Simulation summary

MgZn2O3 (P3m1, trigonal), Cu incorporated on the Mg sublattice (site 1 of 2), 1/6 substitution
functional: PBE
ΔE_sub: 5.01 eV

Fe2CoO3 (I4/mmm, tetragonal), (001) slab, slab thickness = 19.0 Å
functional: PBE
density of states N(E) averaged over approximately EF ± 0.2 eV: 0.690 states/eV per atom
near-EF spin polarization: -98.48 %
highest spin moment of any atom: 3.692 μ_B

inverse perovskite LiBaH3, neutral Li vacancy, relative to the pure elements, supercell of 40 atoms
functional: PBE
defect formation enthalpy ΔHf: 3.25 eV

TiTaSi4 (F222, orthorhombic)
functional: SevenNet-l3i5 (machine-learned potential)
enthalpy of formation: -0.53 eV/atom

Ga2AlP2Sb (P3m1), N substituting for P (next to 1 Al and 3 Ga), 1 in 8
functional: PBEsol
computed gap between the highest occupied and lowest unoccupied levels: 0.000 eV

InAlNSb (P3m1, trigonal), (11-20) slab, slab thickness = 9.7 Å
functional: PET-OMAD-S (machine-learned potential)
γ_surf: 0.18 J/m²

Ni3Bi4 (C2/m), (001) surface, 11.1 Å film
functional: LDA
remark: doubtful: it includes the strain energy of another functional's geometry
γ_surf: 0.75 J/m²

FeCo2NiPd4 (Pm, monoclinic)
functional: EAM (force field)
volume: 13.2 Å³/atom

Ca2ZnCoSi4O12 (C2, monoclinic)
functional: rVV10+U
remark: doubtful: it includes the strain energy of another functional's geometry
ΔE_mix vs. C2/c CaCoSi2O6 and C2/c CaZnSi2O6: 2.721 meV per atom

InAlP2 (Cm, monoclinic)
functional: PBEsol
mh* (harmonic average over directions): 0.319 m₀

In2Ga2AlAs5 (R3m, rhombohedral)
functional: SevenNet-l3i5 (machine-learned potential)
G_Hill: 26.84 GPa
modulus of elasticity (Hill average): 69.25 GPa
elastic constant C11: 93.39 GPa
elastic constant C12: 36.09 GPa
elastic constant C13: 34.18 GPa
elastic constant C33: 99.41 GPa

LiCoPO4 (I-4), (100) surface, 4.8 Å film
functional: PBEsol
remark: doubtful
γ_surf: 0.58 J/m²

LuSiGeNbO8 (I-4m2)
functional: r²SCAN
volume: 11.3 Å³/atom

Li3Sb (Immm)
functional: PBEsol
cell parameter a: 4.592 angstrom
b-axis length: 4.593 angstrom
lattice parameter c: 6.485 angstrom
crystal density: 3.462 g cm⁻³
mean nearest-neighbour (NN) spacing: 2.811 angstrom
average distance d_avg from Sb to the 8 nearest atoms: 2.811 angstrom
experiment: Li3Sb (phase not stated): density = 3.2 g/cm³ (290 K)

WMoO6 (Pm), sheet, 2 layers
functional: rev-vdW-DF2
computed direct gap Eg,dir: 1.635 eV

MgO (R-3m), Cl substituting for O, under -2.4% of biaxial strain in the (111) plane, 1 in 16
functional: BLYP
remark: doubtful: it includes the strain energy of another functional's geometry
ΔE_sub: 8.93 eV

orthorhombic NiGe, (001) slab, slab thickness = 8.6 Å
functional: LDA
density of states N(E) averaged over approximately EF ± 0.2 eV: 0.492 states/eV per atom

Cd2TiSnO6 (R3, rhombohedral)
functional: mBJ
remark: doubtful
electron effective mass: 1.32 m₀

SrPd5 (P6/mmm, hexagonal), neutral Pd vacancy (8-fold site), simulation box of 36 atoms
functional: LDA
average outward relaxation of the first-neighbor shell around the defect: -0.051 angstrom
largest host-atom relaxation distance: 0.062 angstrom

Bi2InSbTe6, neutral Te vacancy (site 6 of 6) in a sheet, 20-atom cell
functional: PBEsol+D3(BJ)
computed gap between the highest occupied and lowest unoccupied levels: 0.000 eV

SnPtS2Se2 (P2/m, monoclinic), 2D sheet, 2L
functional: HSE06@PBE
computed direct gap Eg,dir: 1.530 eV

AlB2-type HfB2 (P6/mmm), (11-20) surface, 4.7 Å film
functional: r²SCAN
γ_surf: 3.62 J/m²

TiSi (Cmmm, orthorhombic)
functional: PET-OMAD-S (machine-learned potential)
volume: 14.1 Å³/atom

ZrCl (R-3m, rhombohedral)
functional: PBE+D3(BJ)
cell parameter a: 3.402 angstrom
lattice parameter c: 26.54 angstrom
crystal density: 4.743 g cm⁻³
mean nearest-neighbour (NN) spacing: 2.624 angstrom
avg. interlayer spacing: 8.846 angstrom
experiment: a = 3.41, c = 26.66 Å (diffraction)